Crystal, Symmetry, Case, Theory, Remark, Result, experiment
CsRbK2O4, C2, -, PBEsol, -, volume 21 Å³/atom, -
silicon carbide, P3m1, -, HSEsol, -, volume 10 Å³/atom, "SiC (24-layer polytype, R3m): volume 10.37 Å³/atom (diffraction)"
BaAg2SnTe4, I222, -, HSE06, -, formation energy -0.7 eV/atom, -
Tl2ZrF6, P-3m1, (0001) in-plane biaxial strain of +2%, WC, -, calculated band gap 4.9 eV, -
Ta2TiSi2C5, P3m1, -, HSE06, -, volume 12 Å³/atom, -
La2GdAl3Te6, P1, -, HSE06, -, largest spin moment on one atom 6.911 μB, -
NaInSiF6, P312, -, PBEsol, -, bulk modulus 27 GPa, -
Dy2CuAu, Fm-3m, -, PBEsol, -, volume 21 Å³/atom, -
BaSrCaFeO5, Imm2, under 4 GPa, PET-OMat-S (machine-learned potential), -, lowest optical phonon at the zone centre (negative if imaginary) 84.88 cm⁻¹, -
MoTaAlC, P-6m2, -, PBEsol, -, density of states within about 0.2 eV of the Fermi level 0.420 states/eV per atom; shear modulus (Hill average) 130.7 GPa; Young's modulus (Hill average) 322.5 GPa; elastic constant C11 361.1 GPa; elastic constant C12 86.96 GPa; elastic constant C13 147.8 GPa, -
Sc3ZnC, P6_3/m, -, MACE-MPA-0 (machine-learned potential), doubtful, volume 18 Å³/atom, -
Sr3SSe2, P-3m1, -, MACE-MPA-0+D3(BJ) (machine-learned potential), -, bulk modulus 48 GPa, -
SbGa3P3As, R3m, -, optB86b-vdW, doubtful: it includes the strain energy of another functional's geometry, formation energy -0.1 eV/atom, -
CaVNiAs2, I-4m2, -, N12, -, calculated band gap 0.0 eV, -
MgCdS2, P3m1, -, PBEsol, -, volume 24 Å³/atom, -
TiPtSi, F-43m, under 2 GPa, DD-r2SCANH, -, calculated band gap 1.4 eV, -
HfZrGe2O8, I-4, -, PBEsol, -, long-wavelength refractive index (mean over directions) 2.205; birefringence (extraordinary less ordinary index) -0.065, -
Cu2MgGeSe4, I-42m, -, HSE06, -, formation energy -0.6 eV/atom, -
MgHg3S4, P3m1, +6.75% shear strain between [1-100] and [0001], HSE06, -, mean distance to the nearest neighbour 2.522 Å; shortest distance from Mg to its first shell of neighbours 2.466 Å; longest distance from Mg to its first shell of neighbours 2.499 Å, -
GeSn, Pmma, -, TPSS, -, calculated band gap 0.0 eV, -
Ga5Al2As4Sb3, R3m, (10-10) in-plane biaxial strain of -0.5%, SevenNet-0 (machine-learned potential), -, lowest optical phonon at the zone centre (negative if imaginary) 22.12 cm⁻¹, -
PtNiCu2, Pmm2, -, r²SCAN, -, magnetic moment 0.2 μB/atom, -
VRuPtAu, Pmmm, "biaxially strained by +3% in the (100) plane, cell otherwise fixed", r²SCAN, doubtful; without LO-TO splitting, highest zone-center phonon 181 cm-1, -
BeMn3Te4, P3m1, -, PBEsol+DMFT, not the ground state, calculated band gap 1.8 eV, -
LaGaSe2, P2_1, -, r²SCAN, -, lattice constant a 4.183 Å; lattice constant b 6.897 Å; lattice constant c 7.285 Å; density 6.021 g/cm³; mean distance to the nearest neighbour 2.682 Å; β of the conventional cell 105.8 °, -
In6Sb2Se3S, Amm2, -, r²SCAN, -, density of states within about 0.4 eV of the Fermi level 0.302 states/eV per atom; highest zone-centre vibration of the computed cell 204.0 cm⁻¹, -
Pb2FeNbO6, Fm-3m, -, r²SCAN, not the ground state, formation energy -1.9 eV/atom, -
molybdenum trisulfide, P6_3, -, PET-MAD-S 1.6 (machine-learned potential), -, lowest optical phonon at the zone centre (negative if imaginary) 57.19 cm⁻¹, -
NbAl, P2_13, at the lattice parameters of NbSn, HISS, -, calculated band gap 0.0 eV, -
tetragonal calcium tungstate, -, (001) in-plane biaxial strain of -0.75%, r²SCAN, -, strain normal to the (001) plane 0.551 %, -
In2AlAs2Bi, Imm2, -, r²SCAN, without LO-TO splitting, highest zone-center phonon 320 cm-1, -
Pt2Co3, R-3m, -, HSE06, -, formation energy -0.3 eV/atom, -